First-principles data

- SbNbO4 (Cmc21): r2SCAN density 5.551 g/cm³, mean distance to the nearest neighbour 1.949 Å, lattice constant a 3.929 Å, lattice constant b 14.70 Å, lattice constant c 5.774 Å, mean distance from Sb to its 7 nearest neighbours 2.519 Å; vs expt.: SbNbO4 (stibiocolumbite, Pna21): density = 5.68 g/cm³
- cubic strontium fluoride (Fm-3m): HSE06 density 4.252 g/cm³, mean distance to the nearest neighbour 2.516 Å, lattice constant a 5.811 Å, mean distance from Sr to its 8 nearest neighbours 2.516 Å; vs expt.: density = 4.24 g/cm³ (theoretical full density), a = 5.8 Å
- Ba2Ca2Mg3Cd (Cmm2), 2 + 2 superlattice: r2SCAN density 3.193 g/cm³, mean distance to the nearest neighbour 3.437 Å, lattice constant a 8.252 Å, lattice constant b 11.54 Å, lattice constant c 11.80 Å, mean distance from Ba to its 8 nearest neighbours 3.700 Å
- InFeCrY2 (Pmmm), superlattice with 1/1 periodicity: r2SCAN density 6.280 g/cm³, mean distance to the nearest neighbour 2.598 Å, lattice constant a 3.463 Å, lattice constant b 4.482 Å, lattice constant c 13.64 Å, mean distance from Fe to its 2 nearest neighbours 2.108 Å
- GaYGe (P2/c), superlattice with 2/2 periodicity: r2SCAN density 5.844 g/cm³, mean distance to the nearest neighbour 2.632 Å, lattice constant a 6.269 Å, lattice constant b 8.076 Å, lattice constant c 10.67 Å, β of the conventional cell 103.2 °
- ZrTiMn2Co2 (Imm2), 1 + 1 superlattice: PBEsol density 7.946 g/cm³, mean distance to the nearest neighbour 2.456 Å, lattice constant a 4.578 Å, lattice constant b 4.868 Å, lattice constant c 6.880 Å, mean distance from Mn to its 6 nearest neighbours 2.362 Å
- PdIrHf2Si2 (P21/c), superlattice with 2/2 periodicity: r2SCAN density 12.44 g/cm³, mean distance to the nearest neighbour 2.544 Å, lattice constant a 7.750 Å, lattice constant b 7.510 Å, lattice constant c 6.529 Å, β of the conventional cell 90.04 °
- Ta2GdLaO8 (P-1), superlattice with 2/2 periodicity: PBEsol density 8.358 g/cm³, mean distance to the nearest neighbour 1.995 Å, lattice constant a 5.227 Å, lattice constant b 5.575 Å, lattice constant c 10.80 Å, mean distance from Gd to its 8 nearest neighbours 2.412 Å